First-principles data

Q: What does optB88-vdW give for Ba2ZrPbO6 (space group Fm-3m)?
A: The volume is 15.7 Å³ per atom.

Task: estimate the DFT (PBEsol) result for ordered In0.2Ga0.8As (space group R3m) (external pressure of 8 GPa).
Answer: volume 21.5 Å³ per atom

Q: What does rev-vdW-DF2 give for ScGe2SbTe5 (space group P3m1) (+3% isotropic strain within the (0001) plane)?
A: The volume is 30.2 Å³ per atom.

Task: estimate the PET-OMAD-S (machine-learned potential) result for Hf2CSn MAX phase.
Answer: volume 17.0 Å³ per atom

Experiment gives SiC (R3m) a volume of 10.36 Å³/atom (diffraction).
Task: estimate the MEAM (force field) result for silicon carbide (space group Pmm2).
Answer: volume 10.6 Å³ per atom

Experimentally, BiTaO4 (Pnna) has a volume of 13.72 Å³/atom (diffraction).
Q: What does PET-MAD-S 1.6 (machine-learned potential) give for BiTaO4 (space group Cmmm)?
A: The volume is 14.1 Å³ per atom.

Task: estimate the Tersoff (force field) result for Ge5Si7 (space group Cm) (+0.5% isotropic strain within the (001) plane).
Answer: volume 21.2 Å³ per atom

Q: What does DFT (PBEsol) give for ScMo2Cr (space group P2/m) (+2% isotropic strain within the (100) plane)?
A: The volume is 15.5 Å³ per atom.

As measured, unstrained Cu2ZnSnSe4 (I-42m) has a volume of 22.93 Å³/atom (diffraction).
Task: estimate the PET-MAD-S 1.6 (machine-learned potential) result for stannite CZTSe (-1.6% isotropic strain within the (001) plane).
Answer: volume 22.9 Å³ per atom

Task: estimate the DFT (PBE) result for SnZn6O7 (space group Imm2).
Answer: volume 13.3 Å³ per atom

Experimentally, Ni3B (Pnma) at ambient pressure has a volume of 9.48 Å³/atom (293 K, diffraction).
Q: What does optB88-vdW give for Ni3B (space group Pnma) (at 3 GPa)?
A: The volume is 9.3 Å³ per atom.

Task: estimate the DFT (r2SCAN) result for TiVSi2 (space group Pmmm).
Answer: volume 13.6 Å³ per atom

Measurements on MoN (P63mc) find a volume of 10.01 Å³/atom (diffraction).
Q: What does DFT (r2SCAN) give for δ-MoN (space group P63mc)?
A: The volume is 10.1 Å³ per atom.

Q: What does PBE+U give for Sr2VGaO5 (space group Ima2)?
A: The volume is 14.0 Å³ per atom.

Task: estimate the PET-OMat-S (machine-learned potential) result for Zn7Se2Te5 (space group R3m).
Answer: volume 27.9 Å³ per atom

Experiment gives TiO2 (I41/amd) a volume of 11.37 Å³/atom (298 K, diffraction).
Task: estimate the PET-MAD-S 1.6 (machine-learned potential) result for anatase titania (space group I4_1/amd).
Answer: volume 11.3 Å³ per atom